When a neutral O vacancy in Cu2O in Pn-3m (24-atom cell, O-rich) is calculated with GGA-PBEsol, the formation energy is 2.1 eV.
When the neutral lithium interstitial (Li_i) in SnGeSi14 in No. 111 (32-atom cell, μi = μi(pure element)) is calculated with PET-OMat-S (machine-learned potential), the formation energy is 0.1 eV.
We ran HSE06@PBE on the (001) face of altaite (lead(II) telluride) (t_film = 12.9 Å) and found that its electron affinity is 3.3 eV. Experiment gives PbTe (cubic, Fm-3m) an electron affinity of 4.6 eV (298 K).
When a neutral O interstitial in Sr3CuFe2O6 in P4/mmm (48-atom cell) is calculated with GGA-PBEsol, the density of states within about 0.4 eV of the Fermi level is 0.368 states/eV per atom, the spin polarisation near the Fermi level is -59.33 % and the largest spin moment on one atom is 3.041 μB.
We ran GGA-PBE on InGaN2 in No. 166 and found that its calculated widest gap near the Fermi level is 0.454 eV and its calculated gap between filled and empty levels is 0.454 eV. As measured, In0.5Ga0.5N (alloy, wurtzite, P63mc) has a band gap of 1.75 eV (film, 295 K, optical absorption).
We ran PBE0 on a neutral O interstitial in α-PbO2 in Pbcn (24-atom cell) and found that its calculated widest gap near the Fermi level is 0.761 eV and its calculated gap between filled and empty levels is 0.761 eV. Experiment gives undoped PbO2 (β, P42/mnm) an optical gap of 1.7 eV.
We ran r2SCAN+rVV10 on Sn2Ge2Se2TeS in No. 6 and found that its volume is 26 Å³/atom.
When HfAgRbTe3 in No. 11 is calculated with GGA-PBE, the calculated smallest direct gap is 0.213 eV.
We ran GGA-PBEsol on Ge3Sn2SiN8 in Pm (remark: doubtful: the cell and its end members may not have kept one structure) and found that its energy of mixing from Ge3Si3N8 and Ge3Sn3N8 in the P-6 structure is 50.81 meV/atom.
When the (110) surface of ZnO in F-43m (8.0 Å film) is calculated with LDA (remark: doubtful: it includes the strain energy of another functional's geometry), the surface energy is 1.2 J/m2.
We ran HSE on Ti2Pt2GeSi in R3m (under -0.8% of biaxial strain in the (0001) plane ({111} on the underlying cubic axes)) and found that its calculated widest gap near the Fermi level is 1.625 eV and its calculated gap between filled and empty levels is 1.625 eV.
When the (001) surface of monoclinic GaAlO3 in C2/m (22.2 Å film) is calculated with HSE06@PBE, the electron affinity is 4.3 eV.
We ran vdW-DF on AlGa3InPAs4 in No. 8 and found that its calculated band gap is 0.7 eV.
We ran PBEsol+D3(BJ) on a neutral boron-on-gallium antisite defect (B_Ga) (site 2 of 5) in Ga5BP6 in No. 156 (36-atom cell, μi = μi(pure element)) and found that its formation energy is 0.5 eV.
When a neutral Sc vacancy in ScAl3N4 in Pmm2 (32-atom cell, from the pure elements) is calculated with MACE-MPA-0 (machine-learned potential), the formation energy is 8.1 eV.
We ran PW91 on zincblende SiGe in No. 216 (remark: doubtful: it includes the strain energy of another functional's geometry) and found that its formation energy is 0.0 eV/atom.